Simulation summary

Compound & Space group & Theory & Bulk modulus [GPa] & experiment \\
\hline
IrTeZn & F$\bar{4}$3m, No. 216 & r2SCAN+rVV10 & 140 & - \\
OsTa$_3$ & P4/mmm, No. 123 & DFT (r2SCAN) & 255 & - \\
TiO(NO3)2 & P21/m & r2SCAN+rVV10 & 24 & - \\
Sc$_5$Se$_6$ & C2/m, No. 12 & DFT (r2SCAN) & 72 & - \\
BiCaNaRb$_2$Se & P4/nmm, No. 129 & r2SCAN+rVV10 & 20 & - \\
CoGa$_3$Na$_4$O$_8$ & R$\bar{3}$m, No. 166 & r2SCAN+rVV10 & 145 & - \\
rock-salt PbPo & - & r2SCAN+rVV10 & 42 & - \\
GaSi$_2$Sn$_2$ & I$\bar{4}$, No. 82 & r2SCAN+rVV10 & 61 & - \\
Se$_2$Te & P$\bar{3}$, No. 147 & r2SCAN+rVV10 & 22 & - \\
CaMg2Sb2 & Fdd2 & r2SCAN+rVV10 & 34 & - \\
CuI & C2/m & r2SCAN+rVV10 & 18 & CuI (F-43m): bulk modulus 36.6 GPa (powder, high-pressure neutron diffraction) \\
Sc2TiB4N & R-3m & DFT (r2SCAN) & 219 & - \\